Computed values

ErAu5 in F-43m, cubic; DFT-PBEsol; magnetic moment: 0.41 Bohr magnetons per atom
Ti4Co3Cu in Pmmm, orthorhombic; WC (remark: doubtful: the result may owe much to the strain of another method's geometry); magnetic moment: 0.19 Bohr magnetons per atom
AgNi5 in Cmmm, orthorhombic; hybrid DFT (HSE06) (remark: doubtful: the cell isn't fully relaxed); magnetic moment: 0.83 Bohr magnetons per atom
D03 triiron aluminide; hybrid DFT (HSE06); magnetic moment: 2.12 Bohr magnetons per atom; vs expt.: saturation moment per atom = 1.3 μB
WMn2Pt in P4/mmm, tetragonal, [110] axis strained uniaxially by -0.8%; PBEsol+SOC; magnetic moment: 0.47 Bohr magnetons per atom
Fe2Rh in Fd-3m, cubic; hybrid DFT (HSE06); magnetic moment: 2.36 Bohr magnetons per atom
MnSnF6 in P-1, triclinic, fixed CuSnF6 cell; hybrid DFT (HSE06); magnetic moment: 0.62 Bohr magnetons per atom
V3Ge2Sn in P3m1, trigonal; mBEEF (remark: doubtful); magnetic moment: 0.58 Bohr magnetons per atom
TiPdCuAu in I-4m2, tetragonal; PBEsol+SOC; magnetic moment: 0.11 Bohr magnetons per atom
KGdPo2 in P63/mmc, hexagonal; DD-RSH-CAM; magnetic moment: 1.75 Bohr magnetons per atom
Pb2FeO2F2 in I4/mmm, tetragonal; DFT-PBEsol; magnetic moment: 0.45 Bohr magnetons per atom
D019 Fe3Ga in P63/mmc, hexagonal, [0001] axis strained uniaxially by +1.6%; hybrid DFT (HSE06); magnetic moment: 2.17 Bohr magnetons per atom
V5Pt in Cmmm, on the lattice of Ta5Pt; rev-vdW-DF2; magnetic moment: 0.00 Bohr magnetons per atom
Rh3Cu2In in P4/mmm, on the lattice of Rh3Zn2In; DFT (r2SCAN); magnetic moment: 0.30 Bohr magnetons per atom
ScTiFe4 in F-43m, cubic; AM05 (remark: doubtful); magnetic moment: 1.04 Bohr magnetons per atom
Ir2Co4AlGa5 in I4/mmm, tetragonal; DFT-PBEsol; magnetic moment: 0.08 Bohr magnetons per atom
Ta2AlCo5 in C222, orthorhombic, [100] axis strained uniaxially by -1.2%; OFR2; magnetic moment: 0.30 Bohr magnetons per atom
CuMnAs in P4/nmm, tetragonal, biaxially strained by -3% in the (001) plane; PBEsol+SOC (remark: not the ground state); magnetic moment: 0.80 Bohr magnetons per atom
WTi2S5Te in P3m1, trigonal, fixed WMo2S5Te cell; HSE06+D3(BJ); magnetic moment: 0.09 Bohr magnetons per atom
Rb2NiBr5 in I4mm, tetragonal; hybrid DFT (HSE06); magnetic moment: 0.12 Bohr magnetons per atom
La2CoNiO6 in R-3; BLYP; magnetic moment: 0.26 Bohr magnetons per atom
ZnCrF6 in R-3, +1.2% uniaxial strain along [0001]; HISS; magnetic moment: 0.25 Bohr magnetons per atom
L12 Ni3Fe in Pm-3m, cubic, biaxially strained by -1.2% in the (001) plane; DFT-PBEsol; magnetic moment: 1.17 Bohr magnetons per atom; vs expt.: unstrained Ni3Fe (Pm-3m): saturation moment per atom = 1.183 μB (magnetic induction)
CrCo2Zn in Fm-3m; TM; magnetic moment: 0.52 Bohr magnetons per atom